{"compound": "orthorhombic Cu3Zn2", "space_group": "Immm", "system": "(001) facet, 20.0 Å film", "method": "DFT-PBEsol", "E_vac − EF [eV]": 4.5}
{"compound": "monoclinic ordered Sb2S1.5Te1.5", "space_group": "C2/m", "system": "(010) facet, 6.1 Å film", "method": "DFT (LDA)", "remark": "doubtful", "E_vac − EF [eV]": 4.8}
{"compound": "Ca2CuO2Br2", "system": "sheet", "method": "r²SCAN+SOC", "E_vac − EF [eV]": 5.4}
{"compound": "MnZnTe2", "system": "(10-10) film, about 11 Å thick", "method": "DFT-PBE", "E_vac − EF [eV]": 4.8}
{"compound": "C49 HfSi2", "system": "(001) facet, 5.5 Å film", "measured": "HfSi2 (Cmcm): work function = 4.51 eV (298 K)", "method": "DFT-PBEsol", "E_vac − EF [eV]": 4.4}
{"compound": "orthorhombic TaWMo", "space_group": "Fmm2", "system": "(100) facet, 7.9 Å film", "method": "DFT-PBEsol", "E_vac − EF [eV]": 4.2}
{"compound": "cubic TaC", "system": "(001) facet, 8.9 Å film", "measured": "work function = 4.3 eV ((001) face, experiment quoted from Aizawa)", "method": "DFT-PBE", "E_vac − EF [eV]": 3.5}
{"compound": "trigonal Te", "system": "(10-11) facet, 8.5 Å film", "measured": "Te (P3121): work function = 4.73 eV (thermal work function)", "method": "DFT (LDA)", "E_vac − EF [eV]": 4.9}
{"compound": "Fe", "system": "(0001) film, about 10 Å thick", "method": "DFT-PBE", "remark": "doubtful", "E_vac − EF [eV]": 5.2}
{"compound": "trigonal PdPtSbBi", "space_group": "P3m1", "system": "(11-20) facet, 6.3 Å film", "method": "BLYP", "E_vac − EF [eV]": 4.1}
{"compound": "millerite (NiS)", "space_group": "R3m", "system": "(11-20) surface, 4.7 Å film", "method": "optB86b-vdW", "E_vac − EF [eV]": 5.3}
{"compound": "orthorhombic TiNbSi4", "space_group": "F222", "system": "(110) facet, 6.2 Å film", "method": "DFT-PBEsol", "E_vac − EF [eV]": 4.2}
{"compound": "tetragonal LiFeAs", "space_group": "P4/nmm", "system": "(100) facet, 3.8 Å film", "method": "DFT-PBEsol", "E_vac − EF [eV]": 4.2}
{"compound": "ZrSiC2", "space_group": "R3m", "system": "(11-20) surface, 4.9 Å film", "method": "optB88-vdW", "E_vac − EF [eV]": 3.5}
{"compound": "orthorhombic ordered Zr0.5Ti0.5WN", "space_group": "Amm2", "system": "(010) facet, 3.5 Å film", "method": "DFT-PBE", "E_vac − EF [eV]": 4.4}
{"compound": "Pd", "system": "(10-10) film, about 9 Å thick, with Ru for the outermost Pd", "method": "DFT-PBE", "E_vac − EF [eV]": 5.3}
{"compound": "orthorhombic Co2NiSi6", "space_group": "Immm", "system": "(100) facet, 5.7 Å film", "method": "DFT (LDA)", "E_vac − EF [eV]": 5.1}
{"compound": "tetragonal ZrTaC2", "space_group": "P4/mmm", "system": "(110) facet, 6.9 Å film", "method": "DFT-PBE", "E_vac − EF [eV]": 3.3}
{"compound": "orthorhombic CoNiSi2", "space_group": "Pmm2", "system": "(110) facet, 8.6 Å film", "method": "DFT-PBEsol", "E_vac − EF [eV]": 5.0}
{"compound": "rhombohedral AgAl", "space_group": "R-3m", "system": "(11-20) facet, 8.7 Å film", "method": "DFT-PBE", "E_vac − EF [eV]": 4.4}
{"compound": "rock salt ZrN", "space_group": "Fm-3m", "system": "(110) facet, 6.5 Å film", "measured": "ZrN (Fm-3m): work function = 3.9 eV", "method": "DFT-PBE", "E_vac − EF [eV]": 3.0}
{"compound": "rhombohedral In2Te3", "space_group": "R-3m", "system": "sheet, 2 layers", "method": "r²SCAN+rVV10", "E_vac − EF [eV]": 5.4}
{"compound": "monoclinic ordered Hf0.5Zr0.5STe", "space_group": "Pm", "system": "sheet, 1 layer", "method": "rev-vdW-DF2", "remark": "doubtful", "E_vac − EF [eV]": 4.8}
{"compound": "monoclinic ordered Ta0.5Nb0.5Ga3", "space_group": "C2/m", "system": "(010) facet, 3.8 Å film", "method": "DFT-PBE", "E_vac − EF [eV]": 4.2}